| compound | space group | system | measured | theory | remark | volume [Å³ per atom] |
|---|---|---|---|---|---|---|
| Ge4 Ni4 Pt3 | P3m1 | +2.4% uniaxial strain along [0001] | - | r2SCAN | - | 14.3 |
| ordered In₀.₅Al₀.₅P | P3m1 | - | - | GFN1-xTB (tight binding) | - | 23.8 |
| La1 Pd1 Si2 | Cmcm | +0.75% biaxial strain in the (001) plane | - | HISS+SOC | - | 19.5 |
| Mg4 O8 Si1 Sn1 | P3m1 | +2% uniaxial strain along [1-100] | - | r2SCAN | - | 11.3 |
| Ag4 Ba2 In1 Pb3 | P-4m2 | - | - | vdW-DF-cx | - | 27.2 |
| C₆H₁₂N₂S₄ | P-1 | at 1 GPa | - | r²SCAN+D3(BJ) | - | 9.9 |
| Sb1 Sc3 Te2 | C2/c | - | - | r2SCAN | - | 25.6 |
| Ba3 O8 Pb5 | I4mm | - | - | r2SCAN | - | 20.2 |
| Fe1 O4 Rh1 | I4₁md | - | - | CHGNet 0.3.0 (machine-learned potential) | - | 10.8 |
| In1 Pd1 | Pm-3m | - | - | rev-vdW-DF2 | - | 17.9 |
| Ca2PdAu3Ga2 | P3m1 | - | - | MACE-MPA-0 (machine-learned potential) | - | 20.8 |
| Co3Si | P63/mmc | +3% uniaxial strain along [0001] | - | HSE06 | - | 10.2 |
| N3 Y2 | P-3m1 | - | - | PET-OMat-S (machine-learned potential) | doubtful: it relaxed to a cell whose proportions differ from the given one's by over 8% | 14.4 |
| Cu1 Ir3 Zn4 | Pmmm | - | - | PBEsol | doubtful: it relaxed to a cell whose proportions differ from the given one's by over 8% | 13.1 |
| CrB-type YSi | - | - | - | PBEsol | - | 21.0 |
| Ni1 Rh2 Ru7 | P3m1 | - | - | r2SCAN | - | 13.3 |
| Ga4 Pb1 Sr2 Zn3 | P-4m2 | - | - | PET-MAD-S 1.6 (machine-learned potential) | - | 21.9 |
| Sr2CaNAs | Imma | - | - | PBEsol | - | 24.1 |
| NbMo3Co3 | P-6m2 | -2.25% uniaxial strain along [11-20] | - | PBEsol | - | 13.1 |
| Mg2YAsO6 | R3 | R3 order with 54% unlike pairs | - | mBEEF | - | 10.6 |
| Al5 Cu1 Ru4 | P4/mmm | +1.5% uniaxial strain along [100] | - | PBEsol | - | 13.3 |
| C₄H₅F₂NO₂ | P2₁/c | at 4.5 GPa | C4H5F2NO2 (P21/c) at ambient pressure: volume = 9.49 Å³/atom (293 K, diffraction) | r²SCAN+D3(BJ) | - | 7.5 |
| F6 Pt1 Zn1 | P-31c | - | F6 Pt1 Zn1 (R-3): volume = 12.37 Å³/atom (diffraction) | HSE06 | - | 12.7 |
| B6 Ti1 V1 | Cm | - | - | SOGGA | - | 7.9 |
| Ca1 Se4 W1 | P2/c | - | - | HSE06 | - | 25.5 |
| C7H5NO5 | P-1 | - | volume = 9.91 Å³/atom (120 K, diffraction) | rVV10 | - | 9.6 |
| Zn3SnHg2S6 | P1 | -3.6% uniaxial strain along [100] | - | PET-OMAD-S (machine-learned potential) | - | 22.8 |
| Se3 Ti1 | Cmcm | - | - | rev-vdW-DF2 | - | 21.5 |
| C₁₄H₁₂O₈S₄ | P-1 | - | volume = 11.43 Å³/atom (100 K, diffraction) | rVV10 | - | 11.0 |
| CoAsS | Pca21 | - | volume = 14.51 Å³/atom (diffraction) | PBEsol | - | 13.9 |
| La4 O8 Pt1 | Cmmm | - | - | r2SCAN | - | 14.5 |
| Fe3 S4 Zn1 | P-43m | - | - | r2SCAN | not the ground state; doubtful | 15.6 |